formula, symmetry, case, theory, remark, result, expt.
Ba2ZrTiO6, Fm-3m, "La substituting for Zr, 1 in 4", r2SCAN, doubtful, calculated largest gap near EF 2.677 eV; calculated HOMO-LUMO energy gap ΔEHL 0.000 eV, "undoped Ba2ZrTiO6 (alloy, Pm-3m): band gap 3.3 eV (diffuse reflectance)"
Au4Ag2Pt9, "P-1, triclinic", -, EAM (force field), -, mean atomic volume 15.6 Å³ per atom, -
CoHfSi, "P4/nmm, tetragonal", "point defect Si(i) (q = 0), pure-element reservoirs, 24-atom supercell", PBEsol, -, defect formation energy 2.84 eV, -
Ga2AgSe4, "I-4, tetragonal", -, vdW-DF3-opt2, -, D(E) averaged from about 0.4 eV below to about 0.4 eV above EF 0.624 states/eV per atom, -
U2CrN3, Immm, "(010) surface, 3.7 Å film", r2SCAN, -, D(E) averaged from about 0.2 eV below to about 0.2 eV above EF 0.549 states/eV per atom; spin polarization near the Fermi level 92.01 %; maximum site-projected spin moment 3.270 μ_B, -
Cu4Ge2SeS5, "P1, triclinic", -, r2SCAN, -, ρ_calc 4.706 g/cc; average nearest-neighbor distance 2.258 Å; unit cell dimension a 6.481 Å; lattice constant b 6.508 Å; c lattice constant 6.512 Å; mean interatomic distance between selenium and its 4 nearest neighbouring atoms 2.389 Å, -
CoO8Cl2, R-3, -, rVV10, -, Hill shear modulus 18.52 GPa; Young's modulus (Voigt–Reuss–Hill average) 43.83 GPa; single-crystal elastic constant C11 60.09 GPa; single-crystal elastic constant C12 16.70 GPa; single-crystal elastic constant C13 11.26 GPa; single-crystal elastic constant C33 26.64 GPa, -
barium thiosilicate (Ba2SiS4), "P21/m, monoclinic", -, PBE0, -, calculated largest gap near EF 4.860 eV; calculated HOMO-LUMO energy gap ΔEHL 4.860 eV, -
HgCs2ClBr3, "Immm, orthorhombic", "(100) surface plane, film thickness 13.6 Å", BEEF-vdW, doubtful: it includes the strain energy of another functional's geometry, surface energy 0.17 J/m2, -
β-Al2TiO5, Cmcm, "Sc substituting for Ti, 1 in 6", HSE06, -, calculated largest gap near EF 4.448 eV; calculated HOMO-LUMO energy gap ΔEHL 0.000 eV, -
2H-YCuO2, P63/mmc, "Ni substituting for Cu, 1 in 8", HSE06, -, calculated HOMO-LUMO energy gap ΔEHL 2.064 eV; M_tot per cell 1 μ_B; maximum site-projected spin moment 0.979 μ_B, -
Sn2Hg3Cs2S8, "P-1, triclinic", -, optB88-vdW, -, mean atomic volume 30.5 Å³ per atom, -
FeLiC2O6, "R-3, rhombohedral", "point defect S(O), substituted fraction x = 1/24", HSE06, not the ground state; doubtful: it includes the strain energy of another functional's geometry, substitution energy E_sub 3.71 eV, -
Al3Rh2Nb, "P4/mmm, tetragonal", "(110) surface plane, film thickness 8.3 Å", PBEsol, -, D(E) averaged from about 0.2 eV below to about 0.2 eV above EF 0.638 states/eV per atom, -
Nb2W2S7Te, P3m1, "neutral Te-on-S antisite (site 1 of 7), 36-atom cell, from the pure elements", r²SCAN+D3(BJ)-ATM, doubtful: it includes the strain energy of another functional's geometry, defect formation energy 1.52 eV, -
In2CuAgS4, "I-42m, tetragonal", "(100) surface plane, film thickness 11.3 Å", vdW-DF3-opt2, -, IP 6.05 eV, -